DFT results

CsNaCl2 (space group R-3m); GW (G0W0@PBE); calculated direct gap E$_{g}$,dir 7.180 eV
SnCu$_{2}$S$_{3}$ (space group No. 9), (001) in-plane biaxial strain of -1%; PET-OMat-S (machine-learned potential); cell volume per atom 20 Å³/atom; vs experiment: unstrained SnCu2S3 (Cc): volume = 20.06 Å³/atom (293 K, diffraction)
Ta$_{3}$Si$_{3}$CGe$_{5}$ (space group No. 156); PBEsol (remark: doubtful); cell parameter along the c axis 20.96 Å
FeCuBaAs$_{2}$ (space group No. 22); PET-OMat-S (machine-learned potential); heat of formation -0.5 eV atom⁻¹
Pb$_{2}$AsI (space group No. 38); rev-vdW-DF2; maximum distance from Pb to its first-shell neighbors 3.355 Å
HfFe2InSb (space group I4mm); PBE; cell volume per atom 19 Å³/atom
Mn3Co3Pt2 (space group P4mm), +1% biaxial strain in the (001) plane; LDA (remark: not the ground state); density of states within about 0.2 eV of the Fermi energy 1.154 states/eV per atom; near-E$_{F}$ spin polarization -32.89 %; maximum spin magnetic moment on a single atom 3.436 μB
WSiC2 (space group P3m1); PBEsol; bulk modulus B 244 GPa
Mg$_{3}$B$_{2}$O$_{6}$ (space group No. 58), (010) in-plane biaxial strain of +1.5%; HSE06@PBE; calculated direct gap E$_{g}$,dir 7.486 eV
PbTe (space group No. 194), (0001) in-plane biaxial strain of -4.5%; B3PW91 (remark: doubtful: the run may have ended in a false, metastable or unconverged electronic or spin state); calculated VBM–CBM gap 0.0 eV; vs experiment: unstrained PbTe (phase not stated): band gap = 0.3 eV (300 K, direct, at L point)
Al$_{4}$Cu$_{3}$Ni$_{5}$ (space group No. 156), 10 GPa; PBEsol; length of lattice vector a 3.949 Å; cell parameter along the c axis 9.748 Å; density ρ 7.466 g cm⁻³; average nearest-neighbour interatomic distance 2.393 Å; minimum distance from Al to its nearest neighbors 2.364 Å; maximum distance from Al to its first-shell neighbors 2.895 Å
NbVN$_{2}$ (space group No. 156), 10 GPa; r2SCAN; cell volume per atom 11 Å³/atom
Sr2RuSnO6 (space group P4/mbm); PBEsol; net magnetization 0.1 μB per atom
In$_{2}$TeP (space group No. 74); LDA (VWN); density of states within about 0.2 eV of the Fermi energy 0.207 states/eV per atom
CdHgSeTe (space group No. 123); LDA (remark: without LO-TO splitting); highest-frequency Γ mode without LO–TO splitting 155 1/cm
MgSnTe$_{2}$ (space group No. 166); PBE (remark: doubtful); density of states within about 0.2 eV of the Fermi energy 0.052 states/eV per atom